compound & space group & case & functional & remark & result & observed \\
\hline
cubic C & Fd$\bar{3}$m & (001) plane strained biaxially by -1.6% & PET-OMAD-S (machine-learned potential) & - & average lattice thermal conductivity at room temperature 2325 W m-1 K-1; κ$_{L}$ (⊥ c, 300 K) 2316 W m-1 K-1; lattice thermal conductivity in the c direction at room temperature 2344 W m-1 K-1; mean phonon thermal conductivity κ$_{ph}$ at room temperature, excluding phonon-isotope scattering 3070 W m-1 K-1 & unstrained C (Fd-3m): thermal conductivity = 2200 W/(m K) (300 K); unstrained C (diamond, Fd-3m): thermal conductivity = 2000 W/(m K), thermal conductivity = 2000 W/(m K) (type I) \\
tetragonal InAlSb$_{2}$ (indium aluminum antimonide) & P$\bar{4}$m2 & (001) plane strained biaxially by -2.25% & PET-OMAD-S (machine-learned potential) & - & average lattice thermal conductivity at room temperature 11.05 W m-1 K-1; κ$_{L}$ (⊥ c, 300 K) 11.41 W m-1 K-1; lattice thermal conductivity in the c direction at room temperature 10.34 W m-1 K-1; mean phonon thermal conductivity κ$_{ph}$ at room temperature, excluding phonon-isotope scattering 11.12 W m-1 K-1 & - \\
zinc-blende AlP & F-43m & at 0.5 GPa & PET-MAD-S 1.6 (machine-learned potential) & - & average lattice thermal conductivity at room temperature 118.6 W m-1 K-1; mean phonon thermal conductivity κ$_{ph}$ at room temperature, excluding phonon-isotope scattering 118.6 W m-1 K-1 & AlP (F-43m) at ambient pressure: thermal conductivity = 0.9 W/(cm K) (300 K) \\
rhombohedral GaBAs$_{2}$ & R3m & [0001] axis strained uniaxially by -1.5% & GGA-PBEsol & doubtful & average lattice thermal conductivity at room temperature 42.04 W m-1 K-1; κ$_{L}$ (⊥ c, 300 K) 44.44 W m-1 K-1; lattice thermal conductivity in the c direction at room temperature 37.25 W m-1 K-1; mean phonon thermal conductivity κ$_{ph}$ at room temperature, excluding phonon-isotope scattering 43.21 W m-1 K-1 & - \\
cadmoselite (CdSe) & - & under an applied pressure of 1 GPa & PET-MAD-S 1.6+D3(BJ) (machine-learned potential) & - & average lattice thermal conductivity at room temperature 5.702 W m-1 K-1; κ$_{L}$ (⊥ c, 300 K) 5.448 W m-1 K-1; lattice thermal conductivity in the c direction at room temperature 6.209 W m-1 K-1; mean phonon thermal conductivity κ$_{ph}$ at room temperature, excluding phonon-isotope scattering 5.839 W m-1 K-1 & CdSe (hexagonal, point group 6mm, P63mc) at ambient pressure: thermal conductivity = 6.2 W/(m K) (single crystal, in the basal plane, 293 K), thermal conductivity = 6.9 W/(m K) (single crystal, along c, 293 K); CdSe (wurtzite, P63mc) at ambient pressure: thermal conductivity = 6.2 W/(m K) (single crystal) \\
InAlP2 & P3m1 & - & PET-OMAD-S (machine-learned potential) & - & average lattice thermal conductivity at room temperature 34.28 W m-1 K-1; κ$_{L}$ (⊥ c, 300 K) 38.67 W m-1 K-1; lattice thermal conductivity in the c direction at room temperature 25.49 W m-1 K-1; mean phonon thermal conductivity κ$_{ph}$ at room temperature, excluding phonon-isotope scattering 34.39 W m-1 K-1 & - \\
zinc-blende BP & - & - & PET-OMat-S (machine-learned potential) & - & average lattice thermal conductivity at room temperature 416.8 W m-1 K-1; mean phonon thermal conductivity κ$_{ph}$ at room temperature, excluding phonon-isotope scattering 465.6 W m-1 K-1 & thermal conductivity = 350 W/(m K) (300 K) \\
zinc-blende ZnS & F-43m & at 6 GPa & GGA-PBEsol & - & average lattice thermal conductivity at room temperature 43.54 W m-1 K-1; mean phonon thermal conductivity κ$_{ph}$ at room temperature, excluding phonon-isotope scattering 52.33 W m-1 K-1 & ZnS (cubic, F-43m): thermal conductivity = 27 W/(m K) (single crystal, undoped) \\
fluorite CdF$_{2}$ & Fm$\bar{3}$m & [001] axis strained uniaxially by -1% & PET-MAD-S 1.6 (machine-learned potential) & - & average lattice thermal conductivity at room temperature 4.853 W m-1 K-1; κ$_{L}$ (⊥ c, 300 K) 4.767 W m-1 K-1; lattice thermal conductivity in the c direction at room temperature 5.025 W m-1 K-1; mean phonon thermal conductivity κ$_{ph}$ at room temperature, excluding phonon-isotope scattering 4.870 W m-1 K-1 & unstrained CdF2 (Fm-3m): thermal conductivity = 4.4 W/(m K) (300 K, steady-state longitudinal heat flow) \\
rock-salt ZnO & Fm$\bar{3}$m & - & GGA-PBEsol & - & average lattice thermal conductivity at room temperature 9.614 W m-1 K-1; mean phonon thermal conductivity κ$_{ph}$ at room temperature, excluding phonon-isotope scattering 9.741 W m-1 K-1 & ZnO (wurtzite, P63mc): thermal conductivity = 60 W/(m K) (300 K) \\
Be4Te3S & P-43m & - & PET-OMAD-S (machine-learned potential) & - & average lattice thermal conductivity at room temperature 37.95 W m-1 K-1; mean phonon thermal conductivity κ$_{ph}$ at room temperature, excluding phonon-isotope scattering 45.48 W m-1 K-1 & - \\
NaTlO2 & R-3m & -3% biaxial strain in the (0001) plane & PET-MAD-S 1.6 (machine-learned potential) & - & average lattice thermal conductivity at room temperature 7.470 W m-1 K-1; κ$_{L}$ (⊥ c, 300 K) 8.620 W m-1 K-1; lattice thermal conductivity in the c direction at room temperature 5.170 W m-1 K-1; mean phonon thermal conductivity κ$_{ph}$ at room temperature, excluding phonon-isotope scattering 7.482 W m-1 K-1 & - \\
rhombohedral GaScIn$_{2}$N$_{4}$ (gallium scandium indium nitride) & R3m & - & PET-OMat-S+D3(BJ) (machine-learned potential) & - & average lattice thermal conductivity at room temperature 4.067 W m-1 K-1; κ$_{L}$ (⊥ c, 300 K) 4.615 W m-1 K-1; mean phonon thermal conductivity κ$_{ph}$ at room temperature, excluding phonon-isotope scattering 4.073 W m-1 K-1 & - \\
cubic BN & F$\bar{4}$3m & under an applied pressure of 8 GPa & GGA-PBEsol & - & average lattice thermal conductivity at room temperature 992.2 W m-1 K-1; mean phonon thermal conductivity κ$_{ph}$ at room temperature, excluding phonon-isotope scattering 2057 W m-1 K-1 & BN (zinc blende, F-43m) at ambient pressure: thermal conductivity = 7.4 W/(cm K), or 740 W/(m K) (300 K, highest experimentally achieved) \\
wurtzite AlN & - & (0001) plane strained biaxially by -1% & PET-MAD-S 1.6+D3(BJ) (machine-learned potential) & - & average lattice thermal conductivity at room temperature 325.1 W m-1 K-1; κ$_{L}$ (⊥ c, 300 K) 327.4 W m-1 K-1; lattice thermal conductivity in the c direction at room temperature 320.4 W m-1 K-1; mean phonon thermal conductivity κ$_{ph}$ at room temperature, excluding phonon-isotope scattering 325.5 W m-1 K-1 & unstrained AlN (P63mc): thermal conductivity = 170 W/(m K) (packaging material), thermal conductivity = 285 W/(m K) (300 K); unstrained AlN (hexagonal, P63mc): thermal conductivity = 285 W/(m K) \\
zinc-blende BeSe & F$\bar{4}$3m & - & GGA-PBEsol & - & average lattice thermal conductivity at room temperature 109.9 W m-1 K-1; mean phonon thermal conductivity κ$_{ph}$ at room temperature, excluding phonon-isotope scattering 268.3 W m-1 K-1 & - \\
NaCl-type SrSe & - & - & GGA-PBEsol & - & average lattice thermal conductivity at room temperature 14.97 W m-1 K-1; mean phonon thermal conductivity κ$_{ph}$ at room temperature, excluding phonon-isotope scattering 15.95 W m-1 K-1 & - \\
trigonal PbSb$_{2}$O$_{6}$ & P$\bar{3}$1m & - & PET-OMat-S (machine-learned potential) & - & average lattice thermal conductivity at room temperature 4.653 W m-1 K-1; κ$_{L}$ (⊥ c, 300 K) 5.948 W m-1 K-1; lattice thermal conductivity in the c direction at room temperature 2.062 W m-1 K-1; mean phonon thermal conductivity κ$_{ph}$ at room temperature, excluding phonon-isotope scattering 4.677 W m-1 K-1 & - \\
layered hexagonal MgMoN$_{2}$ & - & under an applied pressure of 4 GPa & PET-OMat-S (machine-learned potential) & - & average lattice thermal conductivity at room temperature 57.43 W m-1 K-1; κ$_{L}$ (⊥ c, 300 K) 71.81 W m-1 K-1; lattice thermal conductivity in the c direction at room temperature 28.66 W m-1 K-1; mean phonon thermal conductivity κ$_{ph}$ at room temperature, excluding phonon-isotope scattering 71.21 W m-1 K-1 & - \\
tetragonal AlB$_{2}$P$_{2}$As & I$\bar{4}$m2 & [001] axis strained uniaxially by +1.5% & PET-OMAD-S (machine-learned potential) & - & average lattice thermal conductivity at room temperature 102.9 W m-1 K-1; κ$_{L}$ (⊥ c, 300 K) 122.3 W m-1 K-1; mean phonon thermal conductivity κ$_{ph}$ at room temperature, excluding phonon-isotope scattering 104.9 W m-1 K-1 & - \\
trigonal ZnSiN$_{2}$ & P3m1 & under an applied pressure of 3 GPa & PET-OMAD-S+D3(BJ) (machine-learned potential) & - & average lattice thermal conductivity at room temperature 62.71 W m-1 K-1; κ$_{L}$ (⊥ c, 300 K) 70.34 W m-1 K-1; lattice thermal conductivity in the c direction at room temperature 47.45 W m-1 K-1; mean phonon thermal conductivity κ$_{ph}$ at room temperature, excluding phonon-isotope scattering 72.91 W m-1 K-1 & - \\
antifluorite Be$_{2}$C & - & under an applied pressure of 20 GPa & PET-OMAD-S (machine-learned potential) & - & average lattice thermal conductivity at room temperature 166.9 W m-1 K-1; mean phonon thermal conductivity κ$_{ph}$ at room temperature, excluding phonon-isotope scattering 169.9 W m-1 K-1 & Be2C (Fm-3m) at ambient pressure: thermal conductivity = 20.9 W/(m K) (298 to 898 K) \\
wurtzite CdS & P6$_{3}$mc & (0001) plane strained biaxially by +0.5% & PET-OMat-S (machine-learned potential) & - & average lattice thermal conductivity at room temperature 15.09 W m-1 K-1; κ$_{L}$ (⊥ c, 300 K) 14.73 W m-1 K-1; lattice thermal conductivity in the c direction at room temperature 15.80 W m-1 K-1; mean phonon thermal conductivity κ$_{ph}$ at room temperature, excluding phonon-isotope scattering 15.78 W m-1 K-1 & unstrained CdS (P63mc): thermal conductivity = 0.16 W/(cm K), or 16 W/(m K) (283 K); unstrained CdS (greenockite, P63mc): thermal conductivity = 14 W/(m K) (in the basal plane); unstrained CdS (wurtzite, P63mc): thermal conductivity = 0.2 W/(cm K) (along c) \\
wurtzite GaN & P6$_{3}$mc & (0001) plane strained biaxially by +1.5% & PET-OMAD-S (machine-learned potential) & - & average lattice thermal conductivity at room temperature 173.5 W m-1 K-1; κ$_{L}$ (⊥ c, 300 K) 175.2 W m-1 K-1; lattice thermal conductivity in the c direction at room temperature 170.1 W m-1 K-1; mean phonon thermal conductivity κ$_{ph}$ at room temperature, excluding phonon-isotope scattering 228.8 W m-1 K-1 & GaN (P63mc): thermal conductivity = 2 W/(cm K) (single crystal, 1e+18 carriers per cm³, in the basal plane, 298 K, n-type, laser flash); unstrained GaN (P63mc): thermal conductivity = 220 W/(m K), thermal conductivity = 200 W/(m K) (along c) \\
tetragonal Bi$_{2}$O$_{2}$Se & I4/mmm & - & PET-OMAD-S (machine-learned potential) & - & average lattice thermal conductivity at room temperature 2.438 W m-1 K-1; κ$_{L}$ (⊥ c, 300 K) 2.933 W m-1 K-1; lattice thermal conductivity in the c direction at room temperature 1.447 W m-1 K-1; mean phonon thermal conductivity κ$_{ph}$ at room temperature, excluding phonon-isotope scattering 2.453 W m-1 K-1 & thermal conductivity = 1 W/(m K) (polycrystal, 295 K, measured total), thermal conductivity = 1.74 W/(m K) (single crystal, in the basal plane, 300 K, frequency-domain thermoreflectance), thermal conductivity = 0.92 W/(m K) (single crystal, along c, 300 K, frequency-domain thermoreflectance) \\
zinc-blende ZnSe & - & - & PET-OMAD-S (machine-learned potential) & - & average lattice thermal conductivity at room temperature 18.15 W m-1 K-1; mean phonon thermal conductivity κ$_{ph}$ at room temperature, excluding phonon-isotope scattering 19.05 W m-1 K-1 & thermal conductivity = 19 W/(m K) (300 K) \\
rhombohedral AlBN$_{2}$ & R3m & [0001] axis strained uniaxially by +0.5% & PET-OMAD-S (machine-learned potential) & - & average lattice thermal conductivity at room temperature 36.18 W m-1 K-1; κ$_{L}$ (⊥ c, 300 K) 33.46 W m-1 K-1; lattice thermal conductivity in the c direction at room temperature 41.62 W m-1 K-1; mean phonon thermal conductivity κ$_{ph}$ at room temperature, excluding phonon-isotope scattering 36.63 W m-1 K-1 & - \\
cubic Na$_{7}$LiSe$_{4}$ (sodium lithium selenide) & P$\bar{4}$3m & - & GGA-PBEsol & - & average lattice thermal conductivity at room temperature 2.022 W m-1 K-1; mean phonon thermal conductivity κ$_{ph}$ at room temperature, excluding phonon-isotope scattering 2.030 W m-1 K-1 & - \\
tetragonal Ga$_{2}$AlP$_{3}$ (gallium aluminum phosphide) & I$\bar{4}$m2 & - & PET-OMat-S (machine-learned potential) & - & average lattice thermal conductivity at room temperature 41.29 W m-1 K-1; κ$_{L}$ (⊥ c, 300 K) 45.60 W m-1 K-1; mean phonon thermal conductivity κ$_{ph}$ at room temperature, excluding phonon-isotope scattering 42.44 W m-1 K-1 & - \\
tetragonal Li$_{2}$CN$_{2}$ & I4/mmm & applied [100]–[001] shear of +1.8% & PET-MAD-S 1.6 (machine-learned potential) & - & average lattice thermal conductivity at room temperature 15.58 W m-1 K-1; κ$_{L}$ (⊥ c, 300 K) 17.31 W m-1 K-1; lattice thermal conductivity in the c direction at room temperature 12.13 W m-1 K-1; mean phonon thermal conductivity κ$_{ph}$ at room temperature, excluding phonon-isotope scattering 15.86 W m-1 K-1 & - \\
half-Heusler ScNiSb & F$\bar{4}$3m & (111) plane strained biaxially by +0.5% & PET-OMat-S (machine-learned potential) & - & average lattice thermal conductivity at room temperature 11.64 W m-1 K-1; κ$_{L}$ (⊥ c, 300 K) 11.49 W m-1 K-1; lattice thermal conductivity in the c direction at room temperature 11.94 W m-1 K-1; mean phonon thermal conductivity κ$_{ph}$ at room temperature, excluding phonon-isotope scattering 11.97 W m-1 K-1 & unstrained ScNiSb (F-43m): thermal conductivity = 8.1 W/(m K) (295 K, measured total) \\
NaCl-type CaSe & - & - & PET-OMat-S (machine-learned potential) & - & average lattice thermal conductivity at room temperature 13.06 W m-1 K-1; mean phonon thermal conductivity κ$_{ph}$ at room temperature, excluding phonon-isotope scattering 14.18 W m-1 K-1 & - \\